Computed values

formula	space group	experimental value	method	cell volume per atom [Å3/atom]
InGaAlSb3	No. 44	-	PBEsol	30.7
Sc2Hf2Cu3Ag	I4mm	-	PET-OMat-S (machine-learned potential)	17.9
CdHgTeSe	Pm	-	Stillinger-Weber (force field)	30.8
In4GaB3Al2Sb10	No. 5	-	PBEsol	27.2
ordered Ba0.5Sr0.5Hf0.5Ti0.5O3	No. 47	-	r2SCAN	13.3
Pb3C2Sn	C2221	-	PBE	25.0
W2MoSi6	No. 21	-	PBE	13.6
rhombohedral Bi2Se3	No. 166	volume 28.38 Å³/atom (diffraction)	PET-OMat-S+D3(BJ) (machine-learned potential)	28.3
CdFe2Sb2P6O24	No. 148	-	LDA	12.2
ordered Sn0.25Ge0.75	No. 160	-	PBE	27.0
BTaO4	I41/amd	volume 8.82 Å³/atom (diffraction)	MACE-MPA-0+D3(BJ) (machine-learned potential)	8.9
AgInSn	Cm	-	PET-OMat-S (machine-learned potential)	24.0
La2GeI2	C2/m	La2GeI2 (P-3m1): volume 37.29 Å³/atom (diffraction)	PBE+D3(BJ)	36.5
TiWSn4	No. 43	-	PET-OMAD-S (machine-learned potential)	20.8
InN	No. 216	InN (P63mc): volume 15.39 Å³/atom (diffraction)	r2SCAN	15.6
Sc3In4GaBAl3N12	No. 143	-	r2SCAN+D3(BJ)-ATM	12.5